Calculated properties

GGA-PBEsol run on ZrGeO4 (space group I41/amd) finished: average volume per atom = 11.7 Å3/atom [lab value: ZrGeO4 (I41/a): volume 10.41 Å³/atom (diffraction)]
SevenNet-l3i5 (machine-learned potential) run on Rb2NaAgTiSe4 (space group C222, orthorhombic), external pressure of 4 GPa finished: average volume per atom = 27.4 Å3/atom
MS1 run on TiIr2Ga (space group I4/mmm, tetragonal) finished: average volume per atom = 14.2 Å3/atom
HSE run on ZrNi3B (space group Pm-3m, cubic) finished: average volume per atom = 11.9 Å3/atom
r²SCAN run on Ga2Al3P3As2 (space group R3m, rhombohedral), biaxially strained by -1% in the (0001) plane finished: average volume per atom = 21.1 Å3/atom
PET-MAD-S 1.6 (machine-learned potential) run on cubic zinc(II) selenide, biaxially strained by -1% in the (110) plane finished: average volume per atom = 22.4 Å3/atom [lab value: unstrained ZnSe (F-43m): volume 22.76 Å³/atom (diffraction)]
r²SCAN+D3(BJ)-ATM run on TaNO (space group C2/m) finished: average volume per atom = 13.4 Å3/atom [lab value: volume 13.51 Å³/atom (diffraction)]
PET-MAD-S 1.6 (machine-learned potential) run on RaP2O6 (space group P-31m, trigonal) finished: average volume per atom = 12.3 Å3/atom
vdW-DF2 run on Hg4CdSSe4 (space group Imm2, orthorhombic) finished: average volume per atom = 32.8 Å3/atom
HSE12+SOC run on TiWCAs (space group P63mc) finished: average volume per atom = 12.9 Å3/atom
HISS run on Ti2Bi (space group I4/mmm), +2% biaxial strain in the (100) plane finished: average volume per atom = 19.8 Å3/atom
GGA-PBEsol run on ScNbO4 (scandium niobate) (space group Pnc2, orthorhombic) finished: average volume per atom = 11.5 Å3/atom